DFT results

We ran AM05 on PtAl (R-3m) and found that its density of states N(E) averaged over approximately EF ± 0.2 eV is 0.265 states/eV per atom and its Fermi-surface average of vF is 9.819 10⁵ m/s.
We ran PBE on B2 MgAg (biaxial ε∥ = +2.4%, (110) plane) and found that its density of states N(E) averaged over approximately EF ± 0.2 eV is 0.291 states/eV per atom, its Fermi-surface average of vF is 12.62 10⁵ m/s, its intraband plasma frequency ωp (isotropic average) is 8.332 eV, its orientationally averaged ρλ figure of merit is 9.402 10⁻¹⁶ Ω m² and its ⟨σ∥⟩ (tension positive) is 2.713 GPa.
When CsCdH3 (Pm-3m, cubic) is calculated with PBE, the density of states N(E) averaged over approximately EF ± 0.2 eV is 0.075 states/eV per atom.
Experimentally, Na (Im-3m) has a shear modulus of 2.53 GPa (bcc, 298 K), a Young's modulus of 6.8 GPa (bcc), a C11 of 7.59 GPa (bcc) and a C12 of 6.1 GPa (single crystal, 300 K). When Na (Im-3m, cubic) is calculated with PBEsol, the density of states N(E) averaged over approximately EF ± 0.2 eV is 0.456 states/eV per atom, the Fermi-surface average of vF is 10.68 10⁵ m/s, the Voigt–Reuss–Hill shear modulus is 2.76 GPa, the VRH Young's modulus is 7.43 GPa, the C11 is 8.86 GPa and the C12 is 7.53 GPa.
Measurements on Sc (P63/mmc) find a shear modulus of 29.4 GPa (298 K), a Young's modulus of 74.4 GPa (CRC handbook value), a C11 of 99.3 GPa (hcp, single crystal, 298 K) and a C12 of 44.8 GPa (single crystal, 300 K). When α-Sc is calculated with PBEsol, the density of states N(E) averaged over approximately EF ± 0.2 eV is 1.937 states/eV per atom, the Fermi-surface average of vF is 2.386 10⁵ m/s, the Voigt–Reuss–Hill shear modulus is 34.27 GPa, the VRH Young's modulus is 85.77 GPa, the C11 is 107.0 GPa and the C12 is 39.04 GPa.
When TaVN2 (Imm2, orthorhombic) is calculated with LDA (remark: doubtful), the density of states N(E) averaged over approximately EF ± 0.2 eV is 0.105 states/eV per atom.
As measured, Os (P63/mmc) has a shear modulus of 275.2 GPa (single crystal, Hill average of measured single-crystal constants), a Young's modulus of 620 GPa (hexagonal, 298 K), a C11 of 749.5 GPa (single crystal, 300 K) and a C12 of 229.9 GPa (single crystal, 300 K). When Os (P63/mmc) is calculated with PBEsol, the density of states N(E) averaged over approximately EF ± 0.2 eV is 0.583 states/eV per atom, the Fermi-surface average of vF is 8.022 10⁵ m/s, the Voigt–Reuss–Hill shear modulus is 280.4 GPa, the VRH Young's modulus is 694.9 GPa, the C11 is 802.6 GPa and the C12 is 253.0 GPa.
In experiments on NbN (Fm-3m), the plasma energy is 10.6 eV (film, ellipsometry). We ran LDA on WC-type NbN (+2% [11-20] uniaxial strain, lateral dimensions fixed) and found that its density of states N(E) averaged over approximately EF ± 0.2 eV is 0.124 states/eV per atom, its intraband plasma frequency ωp (isotropic average) is 1.796 eV, its orientationally averaged ρλ figure of merit is 51.78 10⁻¹⁶ Ω m², its strain-induced change in total energy is 7.805 meV/atom and its uniaxial normal stress (compression negative) is 11.90 GPa.
We ran revPBE on ThCr2Si2-type LaPd2As2 and found that its density of states N(E) averaged over approximately EF ± 0.2 eV is 0.329 states/eV per atom.
When HfTa3Al2C2 (P3m1, trigonal) (same cell size and shape as HfZr3Al2C2) is calculated with r2SCAN, the density of states N(E) averaged over approximately EF ± 0.2 eV is 0.415 states/eV per atom.
We ran PBEsol+SOC on WZrTi2N2 (Amm2, orthorhombic) (same cell size and shape as HfZrTi2N2) and found that its density of states N(E) averaged over approximately EF ± 0.2 eV is 0.593 states/eV per atom.
We ran PBEsol on SrSi (Cmcm, orthorhombic) and found that its density of states N(E) averaged over approximately EF ± 0.2 eV is 0.391 states/eV per atom, its Voigt–Reuss–Hill shear modulus is 33.05 GPa, its VRH Young's modulus is 80.41 GPa, its Poisson's ratio from the Hill-averaged bulk and shear moduli is 0.216, its polycrystalline longitudinal sound velocity is 5.047 km/s and its transverse acoustic velocity vT in polycrystalline form is 3.036 km/s.
We ran r2SCAN on alpha-Mg (P = 6 GPa) and found that its density of states N(E) averaged over approximately EF ± 0.2 eV is 0.336 states/eV per atom, its Fermi-surface average of vF is 9.848 10⁵ m/s, its intraband plasma frequency ωp (isotropic average) is 7.279 eV, its unscreened plasma energy in the basal plane is 7.109 eV, its unscreened plasma frequency along c is 7.609 eV and its orientationally averaged ρλ figure of merit is 10.39 10⁻¹⁶ Ω m².
In experiments on Ir (Fm-3m), the product of resistivity and mean free path is 3.8 10⁻¹⁶ Ω m² (film, 295 K, by Fuchs' model, Fuchs-Sondheimer fit of resistivity against thickness). We ran AM05 on fcc Ir (Fm-3m) (+2.4% uniaxial strain along [001]) and found that its density of states N(E) averaged over approximately EF ± 0.2 eV is 0.916 states/eV per atom, its Fermi-surface average of vF is 7.892 10⁵ m/s, its intraband plasma frequency ωp (isotropic average) is 10.57 eV, its unscreened plasma energy in the basal plane is 10.51 eV, its unscreened plasma frequency along c is 10.68 eV and its orientationally averaged ρλ figure of merit is 3.718 10⁻¹⁶ Ω m².
When TiRuGe (P4/nmm, tetragonal) is calculated with PBEsol, the density of states N(E) averaged over approximately EF ± 0.2 eV is 0.447 states/eV per atom, the Voigt–Reuss–Hill shear modulus is 49.38 GPa, the VRH Young's modulus is 133.2 GPa, the C11 is 200.6 GPa, the C12 is 95.70 GPa and the C13 is 119.9 GPa.
We ran r2SCAN on ZrW2 (Fd-3m) and found that its density of states N(E) averaged over approximately EF ± 0.2 eV is 0.421 states/eV per atom.